First-principles data

Within GGA-PBEsol, the (001) surface of HfIn (Cmcm) is found to have a surface energy of 1.37 J/m2. Ir2MnW (#123) was studied in r²SCAN, where its root-mean-square Fermi velocity equals 5.37 10⁵ m/s, its plasma frequency along a equals 5.66 eV, its plasma frequency along b equals 5.66 eV and its plasma frequency along c equals 4.80 eV. Ti6Sc2Co2Sr15O35 (#2) was studied in r²SCAN, where its largest atomic moment equals 1.39 μB, its magnetisation equals 0.00 T and its lead of parallel spins over the best other order equals -2.8 meV per magnetic atom. Ni2MgO4 (#51) was studied in r2SCAN+U, where its volume equals 9.9 Å³/atom. Within r2SCAN+rVV10, Ta2BaS4 (#57) (remark: with most of the surface rearranged) is found to have a mean surface energy of the equilibrium shape of 1.01 J/m², a share of the equilibrium shape on its main form of face of 26 %, a flatness of the equilibrium shape of 1.12, an elongation of the equilibrium shape of 1.03, a sphericity of the equilibrium shape of 0.95 and a formation energy of a 5 nm particle of -1.462 eV per atom. Within r²SCAN, LiBaSrBiSe (P63mc) is found to have a bulk modulus of 35 GPa. Within r2SCAN+rVV10, an ordered Rb0.5K0.5Sn(112) slab (#142) is found to have a surface energy of 0.27 J/m2. an ordered GaSe0.75S0.25(0001) slab (#186) (terminated at a different atomic plane) was studied in r2SCAN+rVV10, where its surface energy equals 0.13 J/m2. Measurements on Mg0.25Zn0.75O (alloy, wurtzite, P63mc) find a band gap of 3.8 eV (film, 300 K, optical absorption). ordered Mg0.25Zn0.75O (#186) was studied in an optimally tuned hybrid with spin-orbit coupling, where its computed band gap equals 4.16 eV. Within the study of adsorption in HSE06+D4 (starting from r2SCAN's structures), an ordered Cd0.25Zn0.75O(11-20) slab (#156) (remark: at this coverage) is found to have an adsorption energy of H by HSE06+D4 of -0.32 eV. Within r²SCAN, Ag3PSe4 (#31) is found to have a volume of 24.4 Å³/atom. Mg17Ta8N24 (C2/m) was studied in GGA-PBEsol, where its shear modulus equals 90 GPa and its Young's modulus equals 231 GPa. Within r2SCAN+rVV10, ordered Mg0.8Zn0.2Se (#82) is found to have a volume of 25.3 Å³/atom. The (01-18) surface of In3Te2 (R-3m) was studied in r2SCAN+rVV10, where its surface energy equals 0.40 J/m2. Experiment gives CdTiO3 (R-3) a band gap of 3.98 eV (film, 125.07 nm, UV-Vis transmission). ilmenite-type cadmium titanate was studied in r2SCAN+U+rVV10, where its computed least direct gap equals 3.69 eV. a ZnAu7(114) slab (#139) was studied in r²SCAN, where its work function equals 5.09 eV.